Compound; Space group; System; Method; Remark; Result; expt.
NaZnSeH; R-3m; -0.75% biaxial strain in the (11-20) plane; rev-vdW-DF2; -; calculated lowest direct bandgap 1.972 eV; -
V3Ru; Pm-3n; on the lattice of V3Co; DFT-HSE06; -; calculated band-gap energy 0.00 eV; -
SbI3Br2Cl6; P-1; at 4.5 GPa; rVV10; without LO-TO splitting; top zone-centre optical mode 342 1/cm; -
Ge6SSeTe4; P3m1; -2% biaxial strain in the (0001) plane; r2SCAN+rVV10; -; mean atomic volume 24.9 Å³ per atom; -
Sc3VRu4 intermetallic; P4/mmm; -; LAK; -; mean atomic volume 16.2 Å³ per atom; -
LuTi2Al2Ga2 intermetallic; Imm2; -; DFT (LDA); doubtful: it includes the strain energy of another functional's geometry; alloy formation enthalpy from the I4/mmm parent compounds LuTi2Ga4 and LuTi2Al4 -3.118 meV per atom; -
delafossite silver indium oxide; -; +2.4% uniaxial strain along [1-100], other dimensions held; DFT-r2SCAN; without LO-TO splitting; top zone-centre optical mode 596 1/cm; unstrained AgInO2 (3-layer polytype, R-3m): highest zone-centre phonon = 614 cm⁻¹ (powder, Raman)
In6AlAs7; I-4m2; -; DFT-PBEsol; -; "lowest optical phonon frequency at Γ (imaginary shown as negative) 34.86 1/cm; average κL at 300 K 13.92 W m-1 K-1; basal-plane (⊥ c) lattice thermal conductivity at T = 300 K 16.00 W m-1 K-1; isotopically pure lattice thermal conductivity κ_pure at 300 K, averaged over x, y and z 13.94 W m-1 K-1"; -
Sr3AlO4F; I4/mcm; -; DFT-HSE06; -; calculated lowest direct bandgap 6.305 eV; -
α-quartz silica; -; -; DFT (LDA); doubtful: it includes the strain energy of another functional's geometry; formation energy -3.15 eV per atom; formation enthalpy = -910.7 kJ/mol (alpha quartz, single crystal, 298.15 K)
SnGe2SeTe2; Cm; -; HISS; -; calculated band-gap energy 0.78 eV; -
Cu2GaBSe4; I-4; -; TASK; -; mh* (harmonic average over directions) 0.545 m0; -